Simulation summary

TlPaO4 (R-3m) / r²SCAN / average volume per atom 13 Å³ per atom
TaSeS (P3m1) / LDA / average volume per atom 19 Å³ per atom
Dy3Al3O8(CO3) (P6_3/mcm), no spin / r²SCAN / average volume per atom 11 Å³ per atom
NaNbS2 (P6_3/mmc) / r2SCAN+rVV10 / average volume per atom 18 Å³ per atom [measured: volume = 17.81 Å³/atom (diffraction)]
NiP2 (P2_1/c) / r²SCAN / average volume per atom 14 Å³ per atom [measured: NiP2 (C2/c): volume = 14.59 Å³/atom (diffraction)]
Cs4TeO5 (I4) / HSE06 / average volume per atom 24 Å³ per atom
LaMgSiB3 (I4/mmm) / r²SCAN / average volume per atom 15 Å³ per atom
BaIrSiP3 (Cmcm) / r²SCAN / average volume per atom 21 Å³ per atom